crystal  space group  system  theory  remark  V/N [Å3/atom]  experimental value
B11 TiCu  -  uniaxial strain ε = -2% along [001]  EAM (force field)  -  14.8  unstrained TiCu (P4/nmm): volume = 14.22 Å³/atom (diffraction)
Ba2BiNbO6  P4/mmm  at 5 GPa  PBEsol  -  15.0  -
rhombohedral InGaN₂  R3m  -  PBEsol  -  13.4  -
zinc-blende indium arsenide  -  at a pressure of 4 GPa  PBE  -  27.5  InAs (F-43m) at ambient pressure: volume = 27.79 Å³/atom (diffraction)
cuprite-type silver oxide  Pn3̄m  -  PBEsol  -  17.6  volume = 17.50 Å³/atom (diffraction)
Ag6InSn  Pmm2  +1% biaxial strain in the (100) plane  PBE  -  20.0  -
trigonal WMo₂N₃  P3̄m1  uniaxial strain ε = -2% along [11̄00]  MACE-MPA-0 (machine-learned potential)  -  9.9  -
orthorhombic CoSiH₃  Cmcm  at a pressure of 4 GPa  rVV10  -  7.6  -
orthorhombic PtNiGe₂  Pmc2₁  -  PBEsol  -  14.6  -
trigonal GaAlP₂  P3m1  -  PBEsol  -  20.3  -
L11 PtCu  R-3m  -  PBEsol  -  13.5  -
rhombohedral Cd₅S₂SeTe₂  R3m  (0001) biaxial strain, ε = -2%  Stillinger-Weber (force field)  -  28.0  -
orthorhombic NbZr₃Se₈  Pmm2  -  r2SCAN+D3(BJ)  -  24.6  -
gray selenium  -  -  LDA  doubtful: it relaxed to a cell whose proportions differ from the given one's by over 8%  22.9  volume = 27.26 Å³/atom (diffraction)
monoclinic Pb₄ICl₇  Pm  -  LDA  -  25.4  -
cubic perovskite BaFeO₃  -  FM  BLYP  -  13.0  BaFeO3 (R3m): volume = 13.08 Å³/atom (293 K, diffraction)
orthorhombic GaAlPSb  Pmm2  (010) biaxial strain, ε = -2%  LDA  -  23.1  -
CoNi4Cu5  P-6m2  -0.75% biaxial strain in the (0001) plane  PET-MAD-S 1.6 (machine-learned potential)  -  10.7  -
cubic LiAg₇  Fm3̄m  -  LDA  -  15.7  -
monoclinic TaWMo₂P₄  Cm  (100) biaxial strain, ε = +1%  SevenNet-0 (machine-learned potential)  -  15.0  -
cubic PbGe  F4̄3m  -  PBEsol  -  31.4  -
monoclinic In₃GaPAs₃  Pm  (100) biaxial strain, ε = +1.2%  PBEsol  -  26.3  -
orthorhombic SrPb  Cmcm  -  PET-OMat-S (machine-learned potential)  -  37.6  volume = 35.66 Å³/atom (diffraction)
tetragonal TeSe₃  P4/mmm  uniaxial strain ε = +0.8% along [001]  PBEsol  -  24.2  -